In2BP3 [I-4m2, tetragonal], point defect Fe_In, 1 in 10 by PBEsol => maximum site-projected spin moment 0.869 μ_B
niobium gallium carbide MAX phase by WC => mean density of states in a window of roughly ±0.4 eV centred on E_F 0.406 states/eV per atom
CaGa2Al [Pnma], neutral Ca-on-Ga antisite (4-fold site), 32-atom cell by PBEsol => mean density of states in a window of roughly ±0.4 eV centred on E_F 0.311 states/eV per atom
TaVSi [P-62m, hexagonal], neutral antisite vanadium on the tantalum sublattice, 27-atom cell by mBEEF (remark: doubtful) => mean density of states in a window of roughly ±0.4 eV centred on E_F 0.387 states/eV per atom, spin polarization near E_F -22.27 %, net μ_spin per cell 11.34 μ_B, maximum site-projected spin moment 1.535 μ_B
CsNaSb [I4/mmm], (100) surface, 8.2 Å film by r²SCAN => computed bandgap 0.00 eV
Sn6GeSi5 [Pm], neutral F interstitial, 24-atom cell by HSE12 => mean density of states in a window of roughly ±0.4 eV centred on E_F 0.153 states/eV per atom
Mn2PtNi9 [P-3m1, trigonal] by PBEsol => bulk modulus K 209 GPa
Nb3Ru3GeSi2 [P-62m, hexagonal] by HSE06 (remark: doubtful: it includes the strain energy of another functional's geometry) => formation energy per atom -0.71 eV per atom
InSb-IV [Cmcm], Se substituting for Sb (6-fold site), 1 in 12 by r²SCAN (remark: doubtful: this method may have relaxed the cell to another structure than the given one) => energy of substitution -0.93 eV
Cs2Li2HfSe4 [C222], Rb substituting for Cs, 1 in 8 by N12 => computed widest DOS gap near the Fermi level E_F 2.723 eV, computed energy gap between occupied and unoccupied states 2.723 eV
Y2O3 [R-3c] by r²SCAN => c44 68.29 GPa, Poisson's ratio from the Hill-averaged bulk and shear moduli 0.304, longitudinal wave speed c_L in a polycrystal 6.786 km s⁻¹, shear sound speed (polycrystalline) 3.602 km s⁻¹, elastic-constant Debye temperature T_D 490.8 K [experiment: Y2O3 (Ia-3): Poisson's ratio 0.299 (polycrystal, 293 K), longitudinal speed of sound 6.876 km/s (polycrystal, 99.99% dense, ultrasonic pulse-echo), transverse speed of sound 3.67 km/s (polycrystal, 99.99% dense, ultrasonic pulse-echo); Y2O3 (bixbyite, Ia-3): Debye temperature 460 K]
CdHg3Zn4S8 [P3m1, trigonal], point defect V_Zn (q = 0) (site 4 of 4), 48-atom cell by r²SCAN (remark: doubtful: the moment doesn't fit the electron count, so bands are partly filled on this k-mesh) => net μ_spin per cell 0.750 μ_B, maximum site-projected spin moment 0.121 μ_B
stannic oxide (SnO2) [Pnma, orthorhombic] by HSE06 => computed widest DOS gap near the Fermi level E_F 3.204 eV, computed energy gap between occupied and unoccupied states 3.204 eV [experiment: SnO2 (P42/mnm): band gap 3.5 eV (n-type electrode)]
Mg3NbIr4 [P4/mmm, tetragonal], point defect Pb_Mg (site 3 of 3), 1 in 12 by LDA => mean density of states in a window of roughly ±0.4 eV centred on E_F 0.211 states/eV per atom
CaAl2Te4, thin (100)-oriented layer, about 12 Å thick (on the ordered crystal's own axes), with Se for the outermost Te by r²SCAN => CBM depth below vacuum 3.66 eV
TiAl3-type Pd3In [I4/mmm, tetragonal], point defect Mg_In, 1 in 8 by PBEsol => energy of substitution 0.07 eV
Cu5Hg2Ga [Fmmm, orthorhombic] by r²SCAN (remark: doubtful: the k-mesh, or the interpolation on it, may be too coarse) => unit cell dimension a 5.917 Å, unit-cell edge length b 6.080 Å
Co4Ni (010) [Immm, orthorhombic], 3.5 Å film by PBEsol => average nearest-neighbor distance 2.353 Å, film thickness measured between the outermost atomic centers 1.761 Å, separation of the closest pair of atoms 2.348 Å
CsCeCdSe3 [Cmcm, orthorhombic], point defect Rb_Cs, 1 in 6 by PBEsol => energy of substitution 0.20 eV
Al2TaNbO8 [Cm, monoclinic], point defect V_Al (q = 0) (site 1 of 2), 36-atom cell, from the pure elements by LDA (remark: doubtful: it includes the strain energy of another functional's geometry) => formation enthalpy 14.59 eV
Sr5Si2As [I4/mcm, tetragonal], point defect As_i (q = 0), 32-atom cell, from the pure elements by r2SCAN+SOC (remark: doubtful: it includes the strain energy of another functional's geometry) => formation enthalpy -1.15 eV
Cs4KRb3Hg4Te4 [P222, orthorhombic] by HSE06 => average nearest-neighbor distance around K (CN = 8) 3.755 Å
Mg3NiO4 [Cmmm, orthorhombic] by PBEsol => shear sound speed (polycrystalline) 5.147 km s⁻¹, elastic-constant Debye temperature T_D 809.1 K
Sc3Se [Cmcm, orthorhombic] by HISS+SOC => mean density of states in a window of roughly ±0.4 eV centred on E_F 0.649 states/eV per atom